First-principles data

LDA gives orthorhombic Ge2N2O (Cmc21) ([100], [010] shear strain component = +2.25%) (remark: doubtful) a directional harmonic mean hole mass ⟨1/mh*⟩⁻¹ of 1.493 m0.

PBEsol gives triclinic InSe2 (P1) (remark: doubtful: this method may have relaxed the cell to another structure than the given one) a volume per atom of 26.9 A^3/atom.

HSE06@PBE predicts that hexagonal magnesium thioindate (P63mc) has a calculated band gap of 1.37 eV.

AM05 predicts that monoclinic BiK2S4Y (P2/m) has a volume per atom of 26.5 A^3/atom.

PET-OMat-S (machine-learned potential) predicts that monoclinic C2CuSc2 (C2/m) (ε_[001] = -2%, uniaxial) (remark: doubtful: it relaxed to a cell whose proportions differ from the given one's by over 8%) has an energy relative to the unstrained structure of 1.410 meV per atom and a σ (uniaxial, tension positive) of -1.872 GPa.

GAM gives trigonal neptunium trihydride (P-3m1) (+3.6% biaxial strain parallel to (0001)) (remark: doubtful: the average over energy may be far from the value at the Fermi level itself, and can even change the other way) an electronic DOS in a window of about ±0.4 eV centered on the Fermi energy of 0.965 states/eV per atom.

LAK gives α-tellurium(IV) oxide (P41212) an electron effective mass of 0.98 m0.

HSE06+D3 gives orthorhombic C2HgN2O2 (Cmce) (3 GPa) a calculated band gap of 4.93 eV. When C2HgN2O2 (Cmce) at ambient pressure is measured, the optical gap is 4.4 eV (optical measurement).

PET-OMAD-S (machine-learned potential) gives triclinic AgHg2S2ScSe2 (P1) (remark: without LO-TO splitting) a highest Γ-point phonon frequency of 344 1/cm.

PBEsol gives Zn4Sn3SiP8 (C2) an electron effective mass of 0.32 m0.

LAK gives trigonal CGe3Si2 (P3m1) (+2% biaxial strain parallel to (10-10)) an electronic DOS in a window of about ±0.4 eV centered on the Fermi energy of 0.080 states/eV per atom.

PBEsol gives tetragonal BaO2Pb (P4/mmm) a volume per atom of 19.0 A^3/atom.

MGGAC gives cubic Al4TaZr (F-43m) a spectral reflectance at 589 nm of 52.93 %, a RI at 589 nm of 3.928, an extinction coefficient κ (λ = 589 nm) of 3.015, a RI at 193 nm of 1.492 and an extinction coefficient κ (λ = 193 nm) of 2.658.

LDA predicts that ZrCrIr6 (P4/mmm) has a bulk modulus B of 338 GPa.

PBEsol gives Zr2MoSi2 (P4/mbm) (+5.4% shear strain between [110] and [001]) an electronic DOS in a window of about ±0.2 eV centered on the Fermi energy of 0.365 states/eV per atom, an energy relative to the unstrained structure of 21.44 meV per atom and a shearing stress (τ) of 7.534 GPa.

HSE06 gives cubic AgEuPt4 (F-43m) (remark: not the ground state) a volume per atom of 18.3 A^3/atom.

mBJ predicts that hexagonal AlGaO7Zn4 (P63/mmc) (in the Zn4InAlO7 lattice) has an electron effective mass of 0.40 m0.

rev-vdW-DF2 predicts that tetragonal Ge2Pt2Y (P4/nmm) (remark: doubtful: it relaxed to a cell whose proportions differ from the given one's by over 8%) has a volume per atom of 18.7 A^3/atom.

PBEsol predicts that CsRbCdFeH6 (P3m1) (on the lattice of CsRbMgFeH6) (remark: doubtful) has a directional harmonic mean hole mass ⟨1/mh*⟩⁻¹ of 5.772 m0.

PET-OMat-S (machine-learned potential) predicts that monoclinic GaMg (C2/m) (remark: doubtful: it relaxed to a cell whose proportions differ from the given one's by over 8%) has a volume per atom of 19.6 A^3/atom. Experiment gives GaMg (I41/a) a volume of 19.16 Å³/atom (diffraction).

vdW-DF2 predicts that orthorhombic Ru6TaTi5 (Cmmm) (-2% biaxial strain parallel to (100)) has an electronic DOS in a window of about ±0.4 eV centered on the Fermi energy of 0.553 states/eV per atom.

r2SCAN predicts that orthorhombic cobalt digermanide (Cmce) (ε_[100] = -2%, uniaxial) has an electronic DOS in a window of about ±0.4 eV centered on the Fermi energy of 0.393 states/eV per atom, an energy relative to the unstrained structure of 3.808 meV per atom and a σ (uniaxial, tension positive) of -4.180 GPa.

PET-OMat-S (machine-learned potential) predicts that 4H-carborundum (P63mc) has a bulk modulus B of 212 GPa. In the lab, it shows a bulk modulus of 220 GPa (4H, 300 K).

r2SCAN gives trigonal CdCoFe (P3m1) (in the FeCoIn lattice) an electronic DOS in a window of about ±0.2 eV centered on the Fermi energy of 0.855 states/eV per atom, a spin polarisation of the electronic states near the Fermi level of -64.24 % and a largest atomic spin magnetic moment of 2.924 Bohr magnetons.